Computed values

Calculations on a neutral O vacancy (site 4 of 6) in Ta3NbO10 in Amm2 (28-atom cell, from the pure elements) with DFT (PBE) yield a formation energy of 5.09 eV.

With DFT (r2SCAN), we obtain for an antimony substitutional on tin (site 1 of 2) in Sn₂Si₃GeN₈ in Pm (1 of 4 replaced) a lattice constant a of 7.874 Å, a lattice constant b of 3.076 Å, a lattice constant c of 8.001 Å, a mean distance from the doped site to its 4 nearest neighbours of 2.032 Å and a change in volume per atom of 0.089 %.

Calculations on aluminum monoselenide in C2/m with r²SCAN+D4 yield a formation energy of -0.76 eV/atom.

With DFT (r2SCAN), we obtain for sodium bismuthide(110) in Fm3̄m (10.8-Å-thick slab) a mean distance to the nearest neighbour of 3.160 Å, a distance between the film's outermost nuclei of 8.648 Å and a shortest distance between two atoms of 3.117 Å.

Calculations on B1 aluminum arsenide with PBE+D3(BJ) yield a computed band gap of 0.00 eV. Experiment gives AlAs (F-43m) a band gap of 2.16 eV (approximate).

With HSE06@PBE, we obtain for monoclinic GaTe in C2/m a computed widest gap near the Fermi level of 1.187 eV and a computed gap between filled and empty levels of 1.187 eV. In the lab, GaTe (C2/m) shows a band gap of 1.66 eV (monoclinic layered, photoluminescence).

With MACE-MPA-0+D3(BJ) (machine-learned potential), we obtain for Sn₃ZnO₄ in Pmm2 a bulk modulus of 42 GPa.

Calculations on a tungsten substitutional on titanium (site 2 of 2) in HfTi₃N₄ in R3̄m (1 of 12 replaced) with DFT (LDA) yield a density of states within about 0.4 eV of the Fermi level of 0.395 states/eV per atom.